Compound  Space group  Case  Theory  Remark  Result  experimental value
α-manganese(II) sulfide  Fm-3m, No. 225  -  BLYP  -  cell parameter a 5.241 angstrom  a = 5.21 Å (NaCl type (B1), 299 K)
NaCl-type ytterbium arsenide  -  -  revTPSS  -  cell parameter a 5.723 angstrom  a = 5.698 Å (NaCl type)
hexagonal Mn<sub>3</sub>Sn intermetallic  P6<sub>3</sub>/mmc, No. 194  -  LAK  in its own antiferromagnetic order  total magnetic moment per atom 0.0 μB/atom  -
ErFeO<sub>3</sub> orthoferrite  -  -  r2SCANh  4f levels left out  calculated smallest valence-to-conduction band separation at the same k-point 3.07 eV  ErFeO3 (Pnma): band gap 2.1 eV (nanostructure)
Ta4AlC3  P63/mmc  -  PBEsol  -  heat of formation -0.6 eV/atom  -
CsCl-type thallium(I) bromide  -  -  PBE0  -  orientation-averaged shear modulus G 8.40 GPa; E<sub>iso</sub> 22.2 GPa; orientation-averaged Poisson's ratio 0.324; C<sub>11</sub> 38.2 GPa; C<sub>12</sub> 12.5 GPa; C<sub>13</sub> 12.5 GPa  shear modulus 8.7 GPa, Young's modulus 23 GPa, Poisson's ratio 0.33, C11 37.6 GPa (cubic, single crystal, 298 K), C12 14.58 GPa (cubic, single crystal, 298 K)
cubic perovskite CsCaCl3  Pm-3m  -  r2SCAN+D4  -  heat of formation -2.7 eV/atom  -
hexagonal Ce<sub>7</sub>Ni<sub>3</sub> intermetallic  P6<sub>3</sub>mc, No. 186  -  RPBE  -  C<sub>33</sub> 61.3 GPa; C<sub>44</sub> 16.5 GPa; C<sub>66</sub> 16.3 GPa  -
aluminate sodalite Ca<sub>4</sub>Al<sub>6</sub>WO<sub>16</sub>  I-43m, No. 217  -  PBE0  -  C<sub>33</sub> 116 GPa; C<sub>44</sub> 56.9 GPa; C<sub>66</sub> 56.9 GPa  -
chalcopyrite ZnGeP2  I-42d  -  RPBE  the highest polar mode's  TO(Γ) frequency 364 cm^-1  -
Ba3MgTa2O9  P-3m1  -  RPBE  -  electronic part of the relative permittivity (ε<sub>el</sub>) 4.50  -
LiGaSe2  Pna21  -  HSE06+D3  -  cell parameter a 6.766 angstrom; b-axis length 8.085 angstrom; cell length c 6.478 angstrom  a = 6.832, b = 8.237, c = 6.535 Å (diffraction, on the paper's own axes)
cubic UO<sub>2</sub> (urania)  Fm-3m, No. 225  -  PBEsol  -  total magnetic moment per atom 0.7 μB/atom  -
cementite (iron carbide)  -  r2SCAN-optimized structure  RPA  -  heat of formation 0.1 eV/atom  formation enthalpy 25.1 kJ/mol (298 K)
monoclinic KCu<sub>4</sub>AsS<sub>4</sub>  P2<sub>1</sub>, No. 4  -  vdW-DF2  it relaxed far from the starting structure  cell volume per atom 23 Å3/atom  volume 19.65 Å³/atom (293 K, diffraction)
Na2In2SiS6  Cc  -  PBE  -  heat of formation -0.9 eV/atom  -
monoclinic CuF2  P21/c  -  PBE  -  cell parameter a 3.455 angstrom; b-axis length 4.616 angstrom; cell length c 5.357 angstrom; β angle 119.28 deg  a = 3.302, b = 4.56, c = 5.352 Å (295 K, powder X-ray diffraction, on the paper's own axes)
orthorhombic SmAlO<sub>3</sub> (samarium aluminate)  Pnma, No. 62  -  AM05  -  C<sub>33</sub> 380 GPa; C<sub>44</sub> 139 GPa; C<sub>66</sub> 145 GPa  -
orthorhombic CeNiC<sub>2</sub> (cerium nickel carbide)  Amm2, No. 38  -  revPBE  -  cell volume per atom 13 Å3/atom  -
Zr<sub>2</sub>InC MAX phase  -  -  vdW-DF2  -  heat of formation -0.6 eV/atom  -
monoclinic Ag<sub>3</sub>VO<sub>4</sub> (silver orthovanadate)  C2/c, No. 15  -  revPBE+D3  -  calculated smallest valence-to-conduction band separation at the same k-point 1.20 eV  -
marcasite iron ditelluride  Pnnm, No. 58  -  PBE  -  local spin moment on Fe 0.00 μB  -
Cr7C3  Pnma  -  revPBE  -  heat of formation -0.1 eV/atom  formation enthalpy -149.2 kJ/mol (298 K, adiabatic oxygen combustion calorimetry)
alpha-arsenic tritelluride  -  -  vdW-DF-cx  -  cell parameter a 14.161 angstrom; b-axis length 4.042 angstrom; cell length c 9.734 angstrom; β angle 96.15 deg  a = 14.337, b = 4.015, c = 9.887 Å (powder diffraction, on the paper's own axes)
GaP (gallium phosphide)  -  -  optB86b-vdW  without LO-TO splitting  highest Γ-point phonon frequency 350 cm^-1  highest zone-centre phonon 365 cm⁻¹ (zincblende, quoted experimental phonon frequency)
β-cadmium tellurite  Pnma, No. 62  -  optB86b-vdW  -  heat of formation -1.2 eV/atom  CdTeO3 (phase not stated): formation enthalpy -1.338 eV/atom (crystalline)
rhombohedral CsYTe<sub>3</sub>O<sub>8</sub>  R-3, No. 148  -  HSE06+D3  -  calculated energy gap 4.7 eV  -
LiI  Fm-3m  -  r2SCAN  -  heat of formation -1.4 eV/atom  formation enthalpy -64.6 kcal/mol (NaCl type, 298 K)
C15 ZrFe2  Fd-3m  -  vdW-DF2  -  orientation-averaged shear modulus G 52.9 GPa; E<sub>iso</sub> 140 GPa; orientation-averaged Poisson's ratio 0.326; C<sub>11</sub> 186 GPa; C<sub>12</sub> 109 GPa; C<sub>13</sub> 109 GPa  shear modulus 75.6 GPa (C15 Laves, polycrystal, corrected for porosity, ultrasonic pulse-echo), Young's modulus 186 GPa (polycrystal, sound velocities), Poisson's ratio 0.26 (polycrystal, derived from the sound-velocity E and G of Okada et al.)
rhombohedral LuCo<sub>3</sub> intermetallic  R-3m, No. 166  -  B3LYP  -  total magnetic moment per atom 1.0 μB/atom  -
L21 Mn<sub>2</sub>VGa  -  -  revTPSS  -  heat of formation -0.3 eV/atom  -
monoclinic B<sub>4</sub>C (boron carbide)  Cm, No. 8  -  RPBE  -  K<sub>0</sub> 230 GPa  B4C (rhombohedral, R-3m): bulk modulus 254 GPa (298 K)